Simulation summary

Task: estimate the PBEsol result for ScIn2GaN4 (Cm) (at 2.5 GPa).
Answer: cell volume per atom 13.9 Å³ per atom

Q: What does rev-vdW-DF2 give for ZnPbNCl (#156) (ε_biax = -3% in the (0001) plane)?
A: The cell volume per atom is 21.7 Å³ per atom.

Task: estimate the r²SCAN result for Al6ZnHg (#123).
Answer: cell volume per atom 16.7 Å³ per atom

Task: estimate the MACE-MPA-0+D3(BJ) (machine-learned potential) result for In2Ga2SSe3 (P3m1) (+2% biaxial strain in the (0001) plane).
Answer: cell volume per atom 27.5 Å³ per atom

Q: What does r²SCAN give for Cu3Fe3Sb2 (#115)?
A: The cell volume per atom is 14.4 Å³ per atom.

Task: estimate the PBE result for Ba2PbHfO6 (P4/mmm).
Answer: cell volume per atom 15.5 Å³ per atom

Task: estimate the LDA result for Sn4Cu3Au4Pd (#12) ([001] axis strained uniaxially by -3.6%).
Answer: cell volume per atom 17.2 Å³ per atom

Q: What does PBE give for ZrNbO4 (#115)?
A: The cell volume per atom is 11.1 Å³ per atom.

Q: What does r2SCAN+D3(BJ)-ATM give for ZrPtS2Se2 (P2/m)?
A: The cell volume per atom is 22.6 Å³ per atom.

Measurements on LaH2 (Fm-3m) find a volume of 15.17 Å³/atom (diffraction).
Q: What does PBE+D4 give for lanthanum dihydride (LaH2) (#136)?
A: The cell volume per atom is 15.9 Å³ per atom.

Q: What does PBEsol give for nickel beryllide (NiBe) (#221)?
A: The cell volume per atom is 8.6 Å³ per atom.

As measured, NaI (Fm-3m) has a volume of 33.90 Å³/atom (diffraction).
Task: estimate the PBE+D3(BJ) result for NaCl-type sodium iodide.
Answer: cell volume per atom 32.7 Å³ per atom

Task: estimate the PBEsol result for aluminium orthovanadate (AlVO4) (#113) (at 16 GPa).
Answer: cell volume per atom 8.8 Å³ per atom

In experiments on unstrained FePS3 (C2/m), the volume is 19.73 Å³/atom (diffraction).
Q: What does optB88-vdW give for iron thiophosphate (FePS3) (#12) (ε_biax = -1.2% in the (001) plane) (remark: not the ground state)?
A: The cell volume per atom is 19.3 Å³ per atom.

Task: estimate the optB88-vdW result for Zr3HfSe8 (#164).
Answer: cell volume per atom 25.8 Å³ per atom

Q: What does GFN1-xTB (tight binding) give for AlGa2In3N6 (#156) ([11-20] axis strained uniaxially by +1.5%)?
A: The cell volume per atom is 15.1 Å³ per atom.

Task: estimate the PBE+D3 result for HgZn4Te5 (#44).
Answer: cell volume per atom 29.7 Å³ per atom

Q: What does SevenNet-l3i5 (machine-learned potential) give for CaB2PtO6 (#148) (ε_biax = +1.5% in the (10-10) plane)?
A: The cell volume per atom is 11.2 Å³ per atom.

Q: What does LDA give for PbAgPt (#74)?
A: The cell volume per atom is 19.2 Å³ per atom.

When unstrained FePt3 (Pm-3m) is measured, the volume is 14.42 Å³/atom (diffraction).
Q: What does CHGNet 0.3.0 (machine-learned potential) give for FePt3 (P4/mmm) (+1.5% biaxial strain in the (001) plane)?
A: The cell volume per atom is 14.8 Å³ per atom.

Task: estimate the PBEsol+D3(BJ) result for AlGa2As3 (#44) (ε_biax = +1% in the (001) plane).
Answer: cell volume per atom 22.6 Å³ per atom

Task: estimate the PET-OMat-S (machine-learned potential) result for Ge5Si3 (R3m) (-1.5% biaxial strain in the (0001) plane).
Answer: cell volume per atom 21.9 Å³ per atom

Q: What does MACE-MPA-0 (machine-learned potential) give for ZnCdMg2O4 (#123) (ε_biax = +1% in the (110) plane)?
A: The cell volume per atom is 11.2 Å³ per atom.

Measurements on PbTiO3 (P4mm) find a volume of 12.63 Å³/atom (diffraction).
Task: estimate the LDA result for cubic perovskite lead(II) titanate.
Answer: cell volume per atom 11.8 Å³ per atom

Task: estimate the LDA result for KLaZr2O6 (I-42m) (at 3 GPa).
Answer: cell volume per atom 13.1 Å³ per atom

Measurements on ZrPt (Pm-3m) find a volume of 18.13 Å³/atom (diffraction).
Q: What does PBEsol give for B2 ZrPt?
A: The cell volume per atom is 18.2 Å³ per atom.

Q: What does revPBE give for hafnium titanate (HfTiO4) (#119)?
A: The cell volume per atom is 13.2 Å³ per atom.

Task: estimate the PBE result for ZnHgTe2 (#156).
Answer: cell volume per atom 33.5 Å³ per atom

Task: estimate the PBEsol result for In2PAs (#115).
Answer: cell volume per atom 26.6 Å³ per atom

Task: estimate the PBEsol result for CdZnO2 (Cm) (-2% biaxial strain in the (001) plane).
Answer: cell volume per atom 13.7 Å³ per atom

Task: estimate the PBEsol result for TiZr3Hf2N6 (#8) (ε_biax = +1% in the (001) plane).
Answer: cell volume per atom 11.4 Å³ per atom

Task: estimate the PBEsol result for Al5V2 (#127) (ε_biax = -0.5% in the (001) plane).
Answer: cell volume per atom 15.3 Å³ per atom